Task: estimate the HSE06@PBE result for the (11-20) surface of MgGeN2 (P3m1) (6.4 Å film).
Answer: ionization potential (IP) 5.96 eV

Q: What does PBEsol give for Al₂Ga₅Sb₇ (Imm2)?
A: The lattice parameter a is 4.338 Å, the unit-cell parameter b is 30.32 Å and the c-axis length is 6.115 Å.

Task: estimate the PBEsol result for a neutral Ge-on-Si antisite defect (next to 2 Ge and 2 Si) in Ge₂Si (C2/m) (36-atom cell, Si-rich).
Answer: formation energy -0.03 eV

Task: estimate the PBE+D3(BJ) result for a 2D slab of PtSTe (P6₃mc) (3 layers) (remark: doubtful).
Answer: vacuum work function 4.26 eV

Task: estimate the GLLB-SC result for a sheet of ScGe2SbS5 (P3m1) (1 layer).
Answer: calculated band gap 1.51 eV

Task: estimate the PBE0@PBE result for the (001) rock-salt silver chloride surface (Fm3̄m) (10.9 Å film).
Answer: calculated lowest direct band-gap energy E_dir 4.564 eV
In experiments on bulk AgCl (Fm-3m), the smallest direct gap is 5.1 eV (roughly, at an unstated temperature, from the absorption edge).

Q: What does r²SCAN give for Ru₂MoW₃ (Amm2) (remark: doubtful: the cell and its end members may not have kept one structure)?
A: The WMo–WRu mixing energy (Amm2 endmembers as reference) is 141.9 meV atom⁻¹.

Task: estimate the HSE06@PBE result for the (110) SnHfS₄ surface (Imma) (10.3 Å film).
Answer: calculated lowest direct band-gap energy E_dir 1.989 eV

Q: What does HSE06 give for an Ag-for-Cd substitution in HgCdSTe (R3m) (1 in 7) (remark: doubtful)?
A: The total magnetization of the cell is 2.99 μ_B.

Q: What does r²SCAN give for a Mg-for-Hf substitution in hexagonal hafnium diboride (25% Mg)?
A: The lattice parameter a is 3.121 Å, the c-axis length is 3.485 Å, the average distance from the dopant site to its 12 nearest neighbors is 2.504 Å and the volume change per atom is -0.589 %.

Task: estimate the r²SCAN result for the (100) PbFCl-type zirconium oxysulfide surface (10.7 Å film).
Answer: γ_surf 0.97 J/m^2

Task: estimate the PET-OMat-S (machine-learned potential) result for Cr₃NbC₄ (C2/m) (remark: without LO-TO splitting).
Answer: top zone-centre optical mode 693 cm^-1

Task: estimate the LDA result for CrW (Pm-3m) (remark: doubtful).
Answer: D(E) averaged from about 0.4 eV below to about 0.4 eV above EF 0.595 states/eV per atom, unscreened plasma energy averaged over polarisation directions 5.284 eV and ρ0λ averaged over transport directions 8.698 10⁻¹⁶ Ω m²

Q: What does r²SCAN give for InScO₃ (R32)?
A: The heat of formation is -2.84 eV per atom.

Q: What does PBE give for the (112̄0) Sn₃Se₂Te surface (P3̄m1) (8.7 Å film)?
A: The EA is 3.87 eV.

Task: estimate the LDA result for the (110) surface of fluorite-type CoSi2 (Fm-3m) (7.5 Å film).
Answer: vacuum work function 5.19 eV
In experiments on CoSi2 (Fm-3m), the work function is 4.55 eV (polycrystal).

Q: What does WC give for a neutral native C interstitial in tetragonal lanthanum dicarbide (24-atom cell, C-rich) (remark: doubtful: it includes the strain energy of another functional's geometry)?
A: The formation energy is 1.60 eV.

Task: estimate the PBEsol result for O substituting for N (next to 3 Ga and 3 Sc) in ScInGaN3 (P3m1) (8.33% O).
Answer: calculated widest DOS gap near the Fermi level EF 1.509 eV and calculated HOMO-LUMO energy gap ΔEHL 0.000 eV

Task: estimate the LDA result for a neutral native Cs interstitial in GaCsS₂-mC16 (32-atom cell, from the pure elements) (remark: doubtful: it includes the strain energy of another functional's geometry).
Answer: formation energy 0.16 eV

Task: estimate the r²SCAN result for the (001) pyrite cobalt disulfide surface (8.1 Å film).
Answer: D(E) averaged from about 0.2 eV below to about 0.2 eV above EF 0.265 states/eV per atom, spin polarization P close to the Fermi level 98.57 % and max. atomic spin moment ms 0.931 μ_B

Q: What does r²SCAN give for Si₄GeC₃ (P3m1)?
A: The D(E) averaged from about 0.4 eV below to about 0.4 eV above EF is 0.189 states/eV per atom.

Q: What does PBE+D3(BJ) give for a neutral Nb-on-Mo antisite defect in MoNbS₂Se₂ (P6̄m2) (24-atom cell, from the pure elements)?
A: The formation energy is -0.33 eV.

Q: What does RPBE give for the (112̄0) RuAg surface (P6̄m2) (6.7 Å film)?
A: The vacuum work function is 4.20 eV.

Q: What does CHGNet 0.3.0 (machine-learned potential) give for Mo (Im-3m)?
A: The cell volume per atom is 15.9 Å³/atom.
In experiments on Mo (Im-3m), the volume is 15.58 Å³/atom (diffraction).

Task: estimate the MACE-MPA-0+D3(BJ) (machine-learned potential) result for MoW₂Si₆ (C222).
Answer: GH 201.9 GPa, polycrystalline Young's modulus (Hill) 501.2 GPa, Hill-averaged Poisson ratio 0.241, isotropic aggregate VP 8.156 km s⁻¹, polycrystalline shear wave velocity 4.763 km s⁻¹ and Debye temperature from elastic wave velocities 667.1 K

Q: What does LDA give for the (010) GeC₅Si₂ surface (Cm) (7.5 Å film) (remark: doubtful: it includes the strain energy of another functional's geometry)?
A: The γ_surf is 2.64 J/m^2.

Q: What does r²SCAN give for a neutral missing Ge atom (next to 1 Pb and 3 Si) in PbSiGe₂ (P3m1) (32-atom cell)?
A: The mean outward NN displacement Δr around the defect is -0.513 Å and the maximum atomic displacement in the host lattice is 2.140 Å.

Q: What does LDA give for TaTiSi₄ (Pmma)?
A: The cell volume per atom is 14.1 Å³/atom.

Q: What does PET-OMat-S (machine-learned potential) give for the (0001) Al₃Pt₂ surface (P3̄m1) (15.7 Å film)?
A: The γ_surf is 1.37 J/m^2.

Q: What does PBE+D3(BJ) give for Mo₂W₂S₇Te (P3m1)?
A: The lattice parameter a is 3.192 Å and the c-axis length is 24.58 Å.

Q: What does PBE give for a neutral S vacancy (next to 3 Cr and 1 Cu) in CuAlCr4S8 (F-43m) (28-atom cell) (remark: doubtful: the moment doesn't fit the electron count, so bands are partly filled on this k-mesh)?
A: The calculated HOMO-LUMO energy gap ΔEHL is 0.000 eV.

Task: estimate the LDA result for AlGaAsSb (R3m).
Answer: elastic tensor component C13 32.71 GPa, elastic tensor component C33 127.5 GPa and elastic tensor component C44 31.37 GPa